When Al3Ru4Ta (Pmmm, #47) is calculated with SCAN, the heat of formation is -0.82 eV atom⁻¹.
When BaLaFeO4 (I4mm) is calculated with DFT (PBEsol) (remark: doubtful), the heat of formation is -2.54 eV atom⁻¹.
We ran PET-OMAD-S (machine-learned potential) on Sr3STe2 (P-3m1, #164) and found that its heat of formation is -1.87 eV atom⁻¹.
We ran rVV10 on PtSnHf2Te8 (P3m1, #156) and found that its heat of formation is -0.48 eV atom⁻¹.
When LaNaTe2 (R-3m, #166) is calculated with optB88-vdW, the heat of formation is -1.49 eV atom⁻¹.
We ran TM on Mg5S4Te (I-4m2) and found that its heat of formation is -1.32 eV atom⁻¹.
When L12 Co3Ti (Pm-3m, #221) is calculated with MS-PBEl (remark: doubtful), the heat of formation is -0.29 eV atom⁻¹.
We ran PET-MAD-S 1.6 (machine-learned potential) on Zr2PdAs3 (P-4m2) and found that its heat of formation is -0.94 eV atom⁻¹.
When Al2GaYN4 (Pmm2, #25) is calculated with PET-OMat-S (machine-learned potential), the heat of formation is -1.11 eV atom⁻¹.
When Ni5CoPtRu (P4/mmm, #123) is calculated with SevenNet-0 (machine-learned potential), the heat of formation is 0.02 eV atom⁻¹.
When Sc2MoB6 (P6/mmm) is calculated with DFT (PBEsol), the heat of formation is -0.86 eV atom⁻¹.
We ran optB86b-vdW on Ga3InP2Sb2 (R3m, #160) (remark: doubtful: it includes the strain energy of another functional's geometry) and found that its heat of formation is -0.12 eV atom⁻¹.
We ran TM on In4PBiSb2 (Amm2, #38) and found that its heat of formation is 0.03 eV atom⁻¹.
We ran r2SCAN+D3(BJ)-ATM on Au8OF6 (R-3, #148) and found that its heat of formation is -0.38 eV atom⁻¹.
We ran DFT (r2SCAN) on ScP (P6_3/mmc, #194) and found that its heat of formation is -1.66 eV atom⁻¹. In experiments on ScP (Fm-3m), the formation enthalpy is -343 kJ/mol, or -1.78 eV/atom (298 K, Knudsen effusion at 1767-2209 K).
When HgPbS2 (C2/m, #12) is calculated with RPA@r2SCAN, the heat of formation is -0.40 eV atom⁻¹.